First-principles data

PBEsol run on RuPtO4 in Cmmm finished: DOS within ~0.2 eV of E_F = 0.617 states/eV per atom
PET-MAD-S 1.6 (machine-learned potential) run on CsRbI8 in Pc, -2% biaxial strain in the (001) plane finished: average volume per atom = 46.1 A^3/atom
r2SCAN run on Ga3As2Sb in Imm2, (100)-plane biaxial strain: -3% finished: E(ε) − E(0) = 21.43 meV per atom, direction-averaged in-plane stress σ_ip (positive for tension) = -4.662 GPa
PET-OMat-S (machine-learned potential) run on B1 zirconium(III) nitride finished: compression modulus = 239 GPa; vs measured: bulk modulus 249 GPa (cubic rocksalt)
PBEsol run on LiMg6MnO8 in P4/mmm finished: DOS within ~0.4 eV of E_F = 0.046 states/eV per atom, spin polarization around the Fermi energy = 46.47 %, max. atomic spin moment m_s = 3.165 μ_B
PET-MAD-S 1.6 (machine-learned potential) run on CsSnF3 in Pm-3m finished: Hill-averaged shear modulus G_H = 19.45 GPa, Young's modulus (Voigt–Reuss–Hill average) = 51.60 GPa, elastic stiffness c11 = 97.14 GPa, elastic stiffness c12 = 25.75 GPa, elastic stiffness c44 = 12.64 GPa, ν_H = 0.326
PET-OMat-S (machine-learned potential) run on SiGe in Pmm2, +1.6% biaxial strain in the (001) plane (remark: without LO-TO splitting) finished: top zone-centre optical mode = 448 1/cm; vs measured: Si0.5Ge0.5 (diamond-type random alloy, Fd-3m): highest zone-centre phonon 490 cm⁻¹ (film, 300 K, Raman scattering)
LDA run on Hf2ZrS2Se4 in Cm, external pressure of 2 GPa finished: theoretical E_g^dir = 0.537 eV
PET-OMAD-S (machine-learned potential) run on TaNbBi2 in Cm finished: wavenumber of the lowest-lying optical phonon at the Brillouin zone centre (negative if imaginary) = 54.62 1/cm
r2SCAN run on ordered Hf0.6Zr0.4N in Immm, (100)-plane biaxial strain: -1% finished: d_max from N to its first coordination shell = 2.308 Å, out-of-plane strain normal to (100) = 0.727 %
PET-OMAD-S+D3(BJ) (machine-learned potential) run on hafnium(IV) selenide (HfSe2) in Pa-3 finished: Hill-averaged shear modulus G_H = 27.71 GPa, Young's modulus (Voigt–Reuss–Hill average) = 75.71 GPa, energy difference ΔE with respect to the octahedral 1T phase = 282.1 meV per atom, ν_H = 0.366, polycrystalline longitudinal elastic wave velocity v_l = 3.979 km s⁻¹, polycrystalline transverse sound velocity = 1.829 km s⁻¹
PBE run on PtZnSn8 in C222 finished: DOS within ~0.2 eV of E_F = 0.481 states/eV per atom
PBEsol run on PbSi3C4 in P3m1 finished: compression modulus = 181 GPa
PET-OMat-S (machine-learned potential) run on θ-dinickel silicide in P63/mmc, external pressure of 15 GPa finished: average volume per atom = 10.3 A^3/atom; vs measured: Ni2Si (P63/mmc) at ambient pressure: volume 10.51 Å³/atom (diffraction)
PBEsol run on Ga2NSb in P3m1, on the lattice of Ga2NAs (remark: doubtful) finished: DOS within ~0.2 eV of E_F = 0.232 states/eV per atom
PET-OMAD-S (machine-learned potential) run on CoMoGe2 in P21, under uniaxial strain of +2% in the [010] direction finished: average volume per atom = 13.9 A^3/atom